Computed values

Formula; Space group; Functional; Mean atomic volume [Å³ per atom]; experiment
CaCO₃ (calcium carbonate); #155; DFT-PBE; 13; CaCO3 (R-3c): volume 12.24 Å³/atom (diffraction)
NbMnAs; #62; DFT (LDA); 14; -